Calculated properties

| compound | space group | theory | remark | result | experimental value |
|---|---|---|---|---|---|
| NdPO<sub>4</sub> | P2<sub>1</sub>/c | rev-vdW-DF2 | - | lattice constant a 6.421 Å; lattice constant b 6.986 Å; lattice constant c 8.159 Å; cell angle β 126.25 degrees | b = 6.956 Å (powder X-ray diffraction, on the paper's own axes) |
| rocksalt MgO | - | r²SCAN+D4 | - | lattice constant a 4.194 Å | a = 4.213 Å (face-centred cubic) |
| GdAl2 | Fd-3m | revPBE+D3 | - | lattice constant a 7.759 Å | a = 7.9 Å (Cu2Mg type) |
| CsBiGeS4 | P21/c | r²SCAN+D4 | - | lattice constant a 6.580 Å; lattice constant b 6.889 Å; lattice constant c 19.132 Å; cell angle β 111.54 degrees | - |
| antifluorite Na2Se | Fm-3m | LAK | - | lattice constant a 6.751 Å | a = 6.823 Å (antifluorite) |
| PbAlO(BO<sub>3</sub>) | Pnma | vdW-DF2 | - | lattice constant a 6.997 Å; lattice constant b 5.894 Å; lattice constant c 8.380 Å | a = 6.921, b = 5.713, c = 8.021 Å (295 K, powder neutron diffraction, on the paper's own axes) |
| L21 Mn<sub>2</sub>VAl | - | B3LYP | - | lattice constant a 6.220 Å | a = 5.897 Å |
| face-centered cubic Rh | - | revTPSS | - | lattice constant a 3.783 Å | a = 3.803 Å (fcc) |
| Gd<sub>2</sub>CuO<sub>4</sub> | I4/mmm | r²SCAN+U | - | lattice constant a 3.887 Å; lattice constant c 11.839 Å | a = 3.89, c = 11.85 Å (tetragonal) |
| AgBiP<sub>2</sub>S<sub>6</sub> | P-1 | RPBE | it relaxed far from the starting structure | lattice constant a 6.810 Å; lattice constant b 9.430 Å; lattice constant c 10.648 Å; cell angle α 107.48 degrees; cell angle β 84.75 degrees; cell angle γ 98.14 degrees | a = 6.383, b = 7.144, c = 9.537 Å (single crystal, 298 K, single-crystal X-ray diffraction, on the paper's own axes) |
| permingeatite (Cu<sub>3</sub>SbSe<sub>4</sub>) | - | AM05 | - | lattice constant a 5.641 Å; lattice constant c 11.215 Å | a = 5.654, c = 11.256 Å (tetragonal) |
| hexagonal LiIO<sub>3</sub> | - | HSEsol | - | lattice constant a 5.401 Å; lattice constant c 5.044 Å | a = 5.481 Å |
| EuAuSb | P6<sub>3</sub>/mmc | B3LYP | - | lattice constant a 4.792 Å; lattice constant c 8.871 Å | a = 4.671 Å (X-ray diffraction) |
| Ga<sub>4</sub>SnS<sub>7</sub> | Pc | PBEsol | - | lattice constant a 7.232 Å; lattice constant b 6.354 Å; lattice constant c 12.407 Å; cell angle β 106.64 degrees | a = 7.269, b = 6.361, c = 12.408 Å (293 K, X-ray diffraction, on the paper's own axes) |
| bcc W | - | vdW-DF2 | - | lattice constant a 3.241 Å | a = 3.16 Å (powder, Debye-Scherrer X-ray diffraction) |
| rocksalt LaSb | Fm-3m | r²SCAN | - | lattice constant a 6.563 Å | a = 6.49 Å (rock salt) |
| C14 HfAl<sub>2</sub> | P6<sub>3</sub>/mmc | RPBE | - | lattice constant a 5.292 Å; lattice constant c 8.763 Å | a = 5.241, c = 8.674 Å (powder X-ray diffraction) |
| RbPb<sub>2</sub>Br<sub>5</sub> | I4/mcm | optB88-vdW | - | lattice constant a 8.480 Å; lattice constant c 14.383 Å | a = 8.43, c = 14.5 Å (K3_4) |
| Ir3Ge7-type Mo<sub>3</sub>Sb<sub>7</sub> | - | HSE06+D3 | - | lattice constant a 9.390 Å | a = 9.569 Å (cubic Ir3Ge7-type, 300 K, powder X-ray diffraction) |
| rocksalt YbS | Fm-3m | B3LYP | - | lattice constant a 5.784 Å | a = 5.677 Å (diffraction) |
| Tl<sub>4</sub>Nb<sub>2</sub>S<sub>11</sub> | P-1 | r²SCAN | - | lattice constant a 7.961 Å; lattice constant b 9.014 Å; lattice constant c 13.327 Å; cell angle α 72.20 degrees; cell angle β 89.06 degrees | - |
| Pb<sub>7</sub>Bi<sub>4</sub>Se<sub>13</sub> | C2/m | OFR2 | - | lattice constant a 14.025 Å; lattice constant b 4.207 Å; lattice constant c 23.518 Å; cell angle β 96.73 degrees | a = 13.991, b = 4.262, c = 23.432 Å (300 K, on the paper's own axes) |
| monoclinic Bi<sub>3</sub>FeMo<sub>2</sub>O<sub>12</sub> | - | PBE+D3 | D3 may have made this false | lattice constant a 16.938 Å; lattice constant b 11.700 Å; lattice constant c 5.294 Å; cell angle β 107.70 degrees | - |
| CaMg2 | P63/mmc | r²SCAN0 | - | lattice constant a 6.210 Å; lattice constant c 10.252 Å | a = 6.23, c = 10.12 Å (hexagonal, phase in as-cast multiphase Mg-Ca-Mn-Zr-Y alloy, XRD) |
| KSi<sub>2</sub>P<sub>3</sub> | C2/c | revTPSS | - | lattice constant a 10.156 Å; lattice constant b 10.154 Å; lattice constant c 21.220 Å; cell angle β 96.87 degrees | - |
| sylvanite (AgAuTe<sub>4</sub>) | - | optB88-vdW | - | lattice constant a 9.040 Å; lattice constant b 4.510 Å; lattice constant c 10.313 Å; cell angle β 124.25 degrees | b = 4.478 Å (X-ray structure refinement, on the paper's own axes) |
| Sr2CdGe2OS6 | P-421m | AM05 | - | lattice constant a 9.643 Å; lattice constant c 6.195 Å | a = 9.608 Å (tetragonal) |
| Ni<sub>3</sub>TeO<sub>6</sub> | R3 | LAK | - | lattice constant a 5.157 Å; lattice constant c 13.889 Å | a = 5.106, c = 13.762 Å (295 K, X-ray powder diffraction) |
| L12 ScAl3 | Pm-3m | LDA | - | lattice constant a 4.032 Å | a = 4.104 Å (cubic) |
| orthorhombic SrH<sub>2</sub> | - | vdW-DF2 | - | lattice constant a 6.465 Å; lattice constant b 3.880 Å; lattice constant c 7.416 Å | a = 6.361, b = 3.857, c = 7.303 Å (293 K, diffraction, on the paper's own axes) |
| C | Fd-3m | revPBE+D3 | - | lattice constant a 3.554 Å | a = 3.57 Å (cubic, 298 K) |
| B2 TiNi | - | optB86b-vdW | - | lattice constant a 2.987 Å | a = 3.01 Å (A2, probably ordered as B2 type) |